Task: estimate the DFT-r2SCAN result for scacchite (MnCl2) in R-3m.
Answer: local spin moment on Mn 4.45 Bohr magnetons

Task: estimate the DFT-r2SCAN result for corundum-type V2O3.
Answer: volume 9.9 Å^3/atom
Experiment gives it a volume of 9.91 Å³/atom (diffraction).